vacancy-ordered double perovskite Rb2HfCl6 [Fm-3m]
functional: DFT (r2SCAN)
formation energy: -2.3 eV per atom

MgNb₂O₆ [P3]
functional: r2SCAN+U
formation energy: -3.0 eV per atom
experiment: MgNb2O6 (Pbcn): formation enthalpy -2576 kJ/mol, or -2.966 eV/atom (powder, DSC heat of reaction of MgO with Nb2O5)

Nd2Th3O9 [I-4m2]
functional: DFT (r2SCAN)
volume: 16 Å3/atom

Ga₂Te₃ [Cc]
functional: DFT (PBE)
magnetic moment per atom: 0.0 μB per atom

Mn₃RhC [P4̄m2]
functional: DFT (PBE)
magnetic moment per atom: 0.0 μB per atom

CsCuZrTe₃ [P2₁/m]
functional: hybrid DFT (HSE06)
computed smallest direct band-gap energy E_g,dir: 0.58 eV

HfMo₃Re₃ [P6̄m2]
functional: r2SCAN+rVV10
volume: 16 Å3/atom

Nd₄C₆H₃ [I4̄3d]
functional: r2SCAN+rVV10
ρ_calc: 6.61 g/cm3
decomposition energy (negative if stable): 149 meV atom⁻¹
electronic density of states at the Fermi level N(E_F): 0.50 per eV per atom